{"formula": "Cu₄AgZn₅", "sg": "P4/mmm", "xc": "DFT (r2SCAN)", "maximum ρλ over the transport axes [×10⁻¹⁶ Ω m²]": 10.1}
{"formula": "Zr3RhN", "sg": "Cmcm", "xc": "DFT (r2SCAN)", "ΔHf [eV per atom]": -1.20}
{"formula": "lanthanum fluorosulfide", "sg": "P4/nmm", "xc": "hybrid DFT (HSE06)", "calculated bandgap energy [eV]": 2.41, "observed": "optical gap = 2.8 eV (at an unstated temperature)"}
{"formula": "Pd9Al2Te", "sg": "P4/mmm", "xc": "DFT (r2SCAN)", "DOS at the Fermi level [per eV per atom]": 0.65}